At the PET-OMAD-S (machine-learned potential) level, ordered Mg$_{0.5}$Cd$_{0.5}$Te [No. 123] shows an average volume per atom of 26.4 Å3/atom.

According to GGA-PBE, SrHfO$_{3}$ (strontium hafnate) [No. 160] has an average volume per atom of 14.3 Å3/atom.

At the PET-OMAD-S (machine-learned potential) level, Pt$_{2}$Pd$_{2}$GeSi$_{3}$ [No. 6] (-3% biaxial strain in the (001) plane) shows an average volume per atom of 14.6 Å3/atom.

At the GGA-PBE level, CrFeBP [No. 31] shows an average volume per atom of 9.8 Å3/atom.

According to PBE+U, Ni$_{2}$Ti$_{4}$O$_{9}$F$_{2}$ [No. 12] has an average volume per atom of 13.6 Å3/atom.

At the GGA-PBE level, HfGeSiO6 [P2] shows an average volume per atom of 18.5 Å3/atom.

At the Stillinger-Weber (force field) level, CdZn4S4Se [R3m] shows an average volume per atom of 21.4 Å3/atom.

At the GGA-PBE level, TmCr2Fe10 [Immm] shows an average volume per atom of 12.5 Å3/atom.

At the PET-OMat-S (machine-learned potential) level, ordered Hf$_{0.6}$Zr$_{0.4}$C [No. 166] (+2% uniaxial strain along [0001]) shows an average volume per atom of 12.9 Å3/atom.

At the GGA-PBEsol level, Pd$_{2}$CuSn [No. 25] shows an average volume per atom of 15.1 Å3/atom.

At the PBE+D3(BJ) level, BrF3 [Cmc21] (-0.5% biaxial strain in the (001) plane) shows an average volume per atom of 16.8 Å3/atom. In the lab, unstrained BrF3 (Cmc21) shows a volume of 16.07 Å³/atom (diffraction).

At the GGA-PBEsol level, CoZnAsBr [No. 160] (+1.2% biaxial strain in the (0001) plane) shows an average volume per atom of 19.8 Å3/atom.

At the GGA-PBE level, Ta3CoPt2Al3 [P-62c] shows an average volume per atom of 15.7 Å3/atom.

According to EAM (force field), FeCo3PtNi3 [P-4m2] has an average volume per atom of 11.3 Å3/atom.

According to PBEsol+U, BaSnZrTiO$_{6}$ [No. 216] has an average volume per atom of 13.4 Å3/atom.

At the PET-OMat-S (machine-learned potential) level, LuLiH$_{2}$F$_{2}$ [No. 160] (at 8 GPa) shows an average volume per atom of 10.3 Å3/atom.